First-principles data

HgK2SiTe4 (I-42m, tetragonal), under uniaxial strain of -0.75% in the [001] direction by MVS -> electron effective mass m* 0.37 m₀
Mg3AuRh4 (I4_1/amd, tetragonal) by GGA-PBEsol -> atomic volume 14.8 Å³/atom
IrMnZrGe (F-43m, cubic) by r²SCAN -> atomic volume 14.9 Å³/atom
tetrafluorobenzene (C6H2F4) (P2_1/c, monoclinic) by LDA -> atomic volume 9.8 Å³/atom [observed: volume 11.81 Å³/atom (173 K, diffraction)]
Ga2ZnPt2 (P-3m1, trigonal) by r²SCAN -> formation enthalpy -0.63 eV per atom
MoVSiC3 (P3m1, trigonal) by HSE -> density of electronic states g(E) within roughly 0.2 eV on either side of the Fermi level 0.313 states/eV per atom
PrRhSi (P4/nmm), on the lattice of PrCoSi by r²SCAN -> net spin moment 0.80 μ_B/atom
Ni3CuPt6Ru6 (Fmm2, orthorhombic) by r2SCAN+rVV10 -> density of electronic states g(E) within roughly 0.4 eV on either side of the Fermi level 1.254 states/eV per atom
PbCO3 (Pmmn), at 8 GPa by r2SCAN+rVV10 (remark: doubtful: two programs disagree under rev-vdW-DF2) -> electron effective mass m* 1.23 m₀
W4Ti (Fmmm, orthorhombic) by GGA-PBEsol -> ρ 16.58 g/cm^3, mean nearest-neighbor separation 2.722 Å, lattice parameter a 3.145 Å, b-axis length 4.478 Å, cell length c 22.29 Å, average distance from the W site to its first coordination shell 2.846 Å
MnNiSn (F-43m) by GGA-PBEsol -> minimum optical phonon frequency ω_min at the Γ point (imaginary modes negative) 184.5 1/cm
Mo2Ru3Co3 (Amm2) by PET-OMat-S (machine-learned potential) -> minimum optical phonon frequency ω_min at the Γ point (imaginary modes negative) 115.9 1/cm